Simulation summary

[r²SCAN+rVV10 shifted to the HSE06 gap] FNTl [No. 14]: onset of direct absorption at 1 per μm = 4.38 eV, theoretical onset above band gap = 0.07 eV, onset of direct absorption at 10 per μm = 4.50 eV, direct absorption at 589 nm = 0.00 per μm, efficiency of an ideal solar cell 0.5 μm thick by direct absorption = 0.0 %
[DFT-r2SCAN] Hf2Sc3Zr [No. 11]: electrons per atom (filled shells, Sc 3d) = 1.8, band centre from the Fermi level (filled shells, Sc 3d) = -0.94 eV, electrons per atom (filled shells, Hf 5d) = 3.1, band centre from the Fermi level (filled shells, Hf 5d) = -1.18 eV, electrons per atom (filled shells, Zr 4d) = 3.2, band centre from the Fermi level (filled shells, Zr 4d) = -1.18 eV
[r²SCAN+U+rVV10] I4SrV [No. 12]: mean electron effective mass = 2.60 electron masses
[DFT-r2SCAN] Hf2NiGeSi [C2/m]: volume = 15.9 Å³ per atom
[DFT-r2SCAN] Al3Mg3Sc2 [No. 187]: colour CIELAB (L*) = 82, colour CIELAB (a*) = -1, colour CIELAB (b*) = 5, colour CIELAB (C*) = 5
[r²SCAN+rVV10] Fe2RbSe3 [No. 63]: electrons per atom (filled shells, Rb 4p) = 6.0, band centre from the valence band top (filled shells, Rb 4p) = -10.74 eV, electrons per atom (filled shells, Fe 3d) = 6.4, band centre from the valence band top (filled shells, Fe 3d) = -3.15 eV, electrons per atom (filled shells, Se 4p) = 4.8, band centre from the valence band top (filled shells, Se 4p) = -2.62 eV
[DFT-r2SCAN] Ag2Si2Sm [No. 139]: plasma frequency = 4.44 eV, rms Fermi velocity = 8.47 ×10⁵ m/s, resistivity times mean free path = 21.7 ×10⁻¹⁶ Ω m², lowest plasma frequency = 4.13 eV, highest plasma frequency = 4.58 eV, resistivity times mean free path along best axis = 21.7 ×10⁻¹⁶ Ω m²
[DFT-r2SCAN] Cu2FePd2 [No. 12]: log moment slope with log volume = 0.28, hydrostatic bulk modulus = 172 GPa
[DFT-r2SCAN] B2EuS4 [No. 14]: volume = 18.6 Å³ per atom [observed: volume = 18.42 Å³/atom (diffraction)]
[r²SCAN+rVV10] IrNi2Te6 [No. 12]: electrons per atom (filled shells, Te 5p) = 4.1, band centre from the Fermi level (filled shells, Te 5p) = -3.62 eV
[DFT-r2SCAN] HfRuTi [No. 74]: reflectance (450 nm) = 54 %, reflectance (550 nm) = 56 %, reflectance (633 nm) = 58 %, reflectance (650 nm) = 58 %
[r²SCAN+rVV10] Br3N2Rb4 [No. 15]: mean Bader basin volume (Rb) = 29.0 Å³, mean Bader basin volume (N) = 19.2 Å³, mean Bader basin volume (Br) = 46.8 Å³